Computed values

## tetragonal scheelite bismuth vanadate
rVV10 results
mean atomic volume: 13.2 Å3/atom
experiment: BiVO4 (Pbcn): volume 13.46 Å³/atom (diffraction)

## PbFeO(BO3) (space group Pnma)
r2SCAN0 results
length of lattice vector a: 7.171 Å
unit-cell parameter b: 5.961 Å
unit cell dimension c: 8.183 Å
experiment: a = 6.984, b = 5.974, c = 8.345 Å (diffraction, on the paper's own axes)